Simulation summary

* ordered In0.75Ga0.25P0.75Sb0.25 (Pmm2), Sn substitutional on In (next to 2 P and 2 Sb), Sn doping level: 16.7%: PBEsol a 4.151 Å, b-axis length 8.624 Å, cell length c 5.834 Å, mean dopant-site bond length (CN = 4) 2.723 Å, per-atom volume change ΔV/V_0 0.639 %
* ordered Sn0.5Ge0.5S2 (P2/m): PBE+D3(BJ) a 5.766 Å, b-axis length 3.539 Å, cell length c 6.150 Å, D_calc 4.228 g/cm3, mean nearest-neighbor separation 2.463 Å, conventional unit cell angle β 90.14 degrees
* ordered W0.5Mo0.5Al5 (P312), Pb substitutional on Al (site 1 of 5), Pb doping level: 3.33%: PBE a 4.955 Å, cell length c 8.937 Å, mean dopant-site bond length (CN = 12) 2.905 Å, per-atom volume change ΔV/V_0 2.243 %
* CdZn2In2O6 (R3m), Mg substitutional on Zn (site 1 of 2), 1-in-8 replacement: PBE a 3.493 Å, cell length c 43.62 Å, mean dopant-site bond length (CN = 4) 2.071 Å, per-atom volume change ΔV/V_0 -0.113 %
* TaW2MoSe8 (P3m1), Bi substitutional on W (site 2 of 2), Bi doping level: 12.5%: PBE+D3(BJ) a 3.364 Å, cell length c 25.31 Å, mean dopant-site bond length (CN = 6) 2.764 Å, per-atom volume change ΔV/V_0 2.343 %
* Nb3WO8 (C2/m): r2SCAN a 9.915 Å, b-axis length 5.662 Å, cell length c 4.951 Å, D_calc 7.055 g/cm3, mean nearest-neighbor separation 1.996 Å, conventional unit cell angle β 90.20 degrees
* Sc2AlN3 (P4/nmm), Sn substituting for Al, 1 in 8: PBE a 3.144 Å, cell length c 13.04 Å, mean dopant-site bond length (CN = 6) 2.218 Å, per-atom volume change ΔV/V_0 1.164 %
* Pb3S2Se (Immm): PBEsol a 4.218 Å, b-axis length 5.978 Å, cell length c 12.66 Å, D_calc 7.954 g/cm3, mean nearest-neighbor separation 2.955 Å, closest atom–atom distance 2.944 Å
* Sc4AlN5 (R-3m): PBEsol a 3.109 Å, cell length c 37.90 Å
* ZnSiAsSb, (11-20) film, about 8 Å thick (on the ordered crystal's own axes): PBEsol a 7.086 Å, b-axis length 7.101 Å, mean nearest-neighbor separation 2.398 Å, thickness between the outermost atoms 6.892 Å
* Sr3Zr2Nb2O12 (R-3m): PBEsol a 5.746 Å, cell length c 27.66 Å, D_calc 5.184 g/cm3, mean nearest-neighbor separation 2.131 Å, average distance between Sr and its 12 nearest neighbours 2.845 Å
* Si6CN7 (Pm), dopants far apart: PBEsol a 7.665 Å, b-axis length 5.895 Å, cell length c 7.658 Å, d_min(C–C) 5.123 Å
* Cs2ScAgCl6 (Fm-3m): PBEsol a 10.32 Å [lab value: a = 10.452 Å (elpasolite (cubic K2NaAlF6 type), powder X-ray diffraction)]
* Ca3BN3 (P4/mmm): PBE a 3.571 Å, cell length c 8.169 Å [lab value: a = 3.549, c = 8.214 Å (diffraction)]
* Hf2Au (I4/mmm), Ti substitutional on Hf, 1-in-18 doping, with -0.75% equibiaxial strain parallel to (001): PBEsol a 3.185 Å, cell length c 11.60 Å, mean dopant-site bond length (CN = 12) 3.021 Å, per-atom volume change ΔV/V_0 -0.611 %
* GaAl3O6 (R-3): PBE a 4.928 Å, cell length c 13.69 Å
* YCuOTe (P3m1): PBE a 4.006 Å, cell length c 6.178 Å, D_calc 5.726 g/cm3, mean nearest-neighbor separation 2.253 Å, closest atom–atom distance 2.082 Å
* ordered Hf0.5Zr0.5N (P-3m1): r2SCAN a 3.159 Å, cell length c 10.91 Å
* HfGeSiN4 (I212121): PBEsol a 6.002 Å, b-axis length 7.003 Å, cell length c 7.377 Å, D_calc 7.180 g/cm3, mean nearest-neighbor separation 1.816 Å, average distance between Ge and its 4 nearest neighbours 1.874 Å
* SrMnCoAs2 (I-4m2): PBEsol a 3.903 Å, cell length c 11.70 Å
* TaWN2 (Pmm2): r2SCAN a 2.881 Å, b-axis length 8.700 Å, cell length c 5.010 Å
* NbWSe2Te2 (P-6m2): PBE+D3(BJ) a 3.395 Å, cell length c 13.54 Å
* ordered W0.75Mo0.25Se2 (P-6m2), I substitutional on Se (site 2 of 4), 1-in-32 replacement: rVV10 a 3.356 Å, cell length c 26.51 Å, mean dopant-site bond length (CN = 3) 2.839 Å, per-atom volume change ΔV/V_0 0.843 %
* GeSi2O6 (C2): PBEsol a 8.666 Å, b-axis length 4.931 Å, cell length c 5.511 Å, D_calc 3.170 g/cm3, mean nearest-neighbor separation 1.639 Å, conventional unit cell angle β 90.64 degrees
* α-PbO (P4/nmm), Sn substituting for Pb, 1 in 16: rev-vdW-DF2 a 4.019 Å, mean dopant-site bond length (CN = 4) 2.216 Å, per-atom volume change ΔV/V_0 -0.841 %
* SnGe2SeTe2 (P3m1), Sb substitutional on Ge (3-fold site), 1-in-8 replacement: r2SCAN a 4.220 Å, cell length c 11.17 Å, mean dopant-site bond length (CN = 3) 2.940 Å, per-atom volume change ΔV/V_0 1.824 %
* Cd3SeTe2 (I-4m2), Cl substituting for Se, 20% Cl: PBEsol a 4.539 Å, cell length c 18.97 Å, mean dopant-site bond length (CN = 4) 2.824 Å, per-atom volume change ΔV/V_0 1.047 %
* InAlNSb (R3m): r2SCAN a 3.917 Å, cell length c 19.56 Å
* W2Mo (Fmmm): r2SCAN a 3.166 Å, b-axis length 4.481 Å, cell length c 13.43 Å, D_calc 16.16 g/cm3, mean nearest-neighbor separation 2.740 Å, average distance between W and its 8 nearest neighbours 2.743 Å
* ScTaC2 (R-3m), B substituting for C, 1 in 14: PBEsol a 3.179 Å, cell length c 15.79 Å, mean dopant-site bond length (CN = 6) 2.302 Å, per-atom volume change ΔV/V_0 0.785 %
* ordered Hf0.25Ti0.75Si (Pm), Sc substitutional on Hf, 1-in-4 replacement: PBEsol a 5.038 Å, b-axis length 3.646 Å, cell length c 6.583 Å, mean dopant-site bond length (CN = 7) 2.675 Å, per-atom volume change ΔV/V_0 0.176 %
* ThCr2Si2-type BaRu2As2, Si substitutional on As, Si doping level: 6.25%: PBEsol a 4.151 Å, cell length c 11.96 Å, mean dopant-site bond length (CN = 4) 2.332 Å, per-atom volume change ΔV/V_0 -0.372 %